DFT results

crystal	symmetry	case	theory	remark	theoretical band gap [eV]	lab value
rhombohedral LuMgPO	R-3m	-	DFT (r2SCAN)	-	2.2	-
triclinic In4Ga2AsP3Sb2	P1	-	r²SCAN+D3(BJ)	-	0.3	-
monoclinic Zr3TaSi4	Pm	-	DFT (r2SCAN)	-	0.0	-
tetragonal beryllium selenide	P4_2/mnm	+1% uniaxial strain along [001]	DFT (PBEsol)	-	2.7	unstrained BeSe (F-43m): band gap = 4.2 eV
tetragonal ordered AlP0.75As0.25	P-4m2	+0.8% uniaxial strain along [100]	hybrid DFT (HSE06)	-	2.1	-
Ba2Ag5YSe5S	Cm	-	DFT (r2SCAN)	-	1.4	-
rhombohedral ordered TaAs0.5P0.5	R3m	-	DFT (r2SCAN)	-	0.0	-
tetragonal In2Al3PAs4	I-4m2	-	hybrid DFT (HSE06)	-	1.8	-
rhombohedral MgZrN2	R-3m	-	DFT (r2SCAN)	-	1.4	-
cubic KNa2Sb	Fm-3m	+1.6% biaxial strain in the (001) plane, other dimensions held	DFT-LDA	-	0.8	unstrained KNa2Sb (Fm-3m): band gap = 1.0 eV
rhombohedral Ba3Lu4O9	R3	-	DFT (PBEsol)	-	3.4	band gap = 5.64 eV (powder, diffuse reflectance)
rhombohedral MgCdZnWO6	R3	-	hybrid DFT (HSE06)	-	4.2	-
tetragonal Ta4WRu	P4/mmm	-	TPSS	-	0.0	-
orthorhombic SnGe8Si3	Pmm2	-	DFT (PBEsol)	doubtful: the gap is so narrow that the bands may be crossed or inverted	0.1	-
triclinic Tl2SeSO5	P1	on the lattice of Cs2SeSO5	DD-r²SCANH	-	6.2	-
GaSb	Pa-3	-	HSEsol	-	0.0	GaSb (zinc blende, F-43m): band gap = 0.81 eV (0 K, temperature-dependent photoluminescence)
Ba2MgS2Cl2	I4/mmm	-	hybrid DFT (HSE06)	-	3.6	-
tetragonal Ru2Al3	I4/mmm	-	OFR2	-	0.0	-
cubic ordered Ge0.5Si2.5N4	F-43m	-1.6% uniaxial strain along [111]	PBEsol+D3	-	3.1	-
Mo6PtAl	Pm-3	-	HSE03	-	0.0	-
Ba2ScAgO4	P4/mmm	-	hybrid DFT (HSE06)	-	3.2	-
orthorhombic ZnSbTe	Pmn2_1	-	hybrid DFT (HSE06)	-	0.0	-
rhombohedral NaAlHfPbO6	R3	-	GW (G0W0 from HSE06)	-	4.0	-
rhombohedral InAl5N4As2	R3	+0.8% biaxial strain in the (0001) plane	evGW@r²SCAN	-	2.2	-
orthorhombic rubidium iodate	Pmn2_1	-	HLE17	-	3.5	RbIO3 (R3m): band gap = 4.0 eV (powder)
HfFe5	F-43m	+2.4% uniaxial strain along [110]	hybrid DFT (HSE06)	-	0.0	-
orthorhombic ordered Ta3Te1.5S0.5	Amm2	-3% uniaxial strain along [010], other dimensions held	HSE06+D3(BJ)	-	0.0	-
rocksalt strontium telluride	-	-	evGW@r²SCAN	-	3.5	smallest direct gap = 3.6 eV (optical spectroscopy)
PbGe5	P3m1	-	DFT (r2SCAN)	-	0.0	-
Pt2SeS	Fmmm	-	PBE0	-	2.0	-
rhombohedral Ga3AlP2As2	R3m	-	PBE0	-	2.7	-
orthorhombic ordered PbSe0.8Te0.2	Immm	-	hybrid DFT (HSE06)	-	0.6	-